Within r²SCAN, Co$_{6}$Zn$_{2}$CdSi$_{3}$ (Cmmm) (remark: doubtful: a missing or small moment may come from starting with too little spin, or none) is found to have a formation energy from the elements of -0.19 eV/atom.
Ba$_{3}$GeO$_{4}$ (P4/mmm) was studied in r²SCAN, where its V/N equals 19.6 A^3/atom.
Within SOGGA, BaIrF6 (R-3m) is found to have a N(E) within ~0.2 eV of E$_{F}$ of 0.925 states/eV per atom, a DOS spin polarization near E$_{F}$ of -97.89 % and a largest atomic spin magnetic moment of 0.693 μ_B.
Within MS1, Sr$_{2}$Pt$_{3}$ZnGe$_{4}$ (P-4m2) is found to have a theoretical energy gap of 0.00 eV.
Experimentally, C6N6O3 (P21/c) has a = 13.639, b = 8.899, c = 6.925 Å (single crystal, 293 K, single-crystal diffraction, on the paper's own axes). C6N6O3 (P21/c) was studied in r²SCAN+D3(BJ), where its a-axis lattice constant equals 13.50 angstrom, its b equals 8.744 angstrom, its mass per unit volume equals 1.743 g/cc, its mean distance to the closest neighbouring atom equals 1.273 angstrom, its conventional unit cell angle β equals 96.21 degrees and its min. N–1NN distance equals 1.153 angstrom.
MgAu$_{5}$Ag$_{2}$ (I4/mmm) was studied in HSE06 (remark: doubtful: it includes the strain energy of another functional's geometry), where its formation energy from the elements equals -0.23 eV/atom.
Within PET-OMAD-S (machine-learned potential), PbN3Br (P21/m, monoclinic) (remark: without LO-TO splitting) is found to have a highest phonon wavenumber at q = 0 (without LO–TO splitting) of 2088 1/cm.
magnesium germanium arsenide (MgGeAs$_{2}$) (I-42d) was studied in LAK, where its V/N equals 25.6 A^3/atom.
RaSnF6 (R-3, rhombohedral) was studied in HSE06, where its a-axis lattice constant equals 7.651 angstrom, its c-axis lattice parameter equals 7.609 angstrom, its mass per unit volume equals 5.924 g/cc and its mean distance to the closest neighbouring atom equals 2.089 angstrom.
In the lab, Kr (solid, Fm-3m) shows a density of 3.13 g/cm³ (solid). krypton (Kr) (Im-3m) was studied in HSE06+D3, where its mass per unit volume equals 2.512 g/cc, its mean distance to the closest neighbouring atom equals 4.159 angstrom, its a-axis lattice constant equals 4.803 angstrom and its closest interatomic contact involving krypton equals 4.159 angstrom.
In the lab, IF5 (C2/c) at ambient pressure shows a volume of 15.91 Å³/atom (diffraction). iodine pentafluoride (IF$_{5}$) (Cmc2$_{1}$) (under 1 GPa) was studied in HSE06+D3, where its V/N equals 15.7 A^3/atom.
Within PBEsol, Sr$_{8}$SnPbO$_{12}$ (R-3) (+2% [11-20] uniaxial strain, lateral dimensions fixed) is found to have an onset energy of strong light absorption (abs. coeff. 10/μm) of 3.180 eV, an optical reflectance for 589 nm light of 14.02 %, a refractive index at 589 nm of 2.197, an optical extinction coefficient at a wavelength of 589 nm of 0.000, a refractive index at 193 nm of 2.301 and an optical extinction coefficient at a wavelength of 193 nm of 0.839.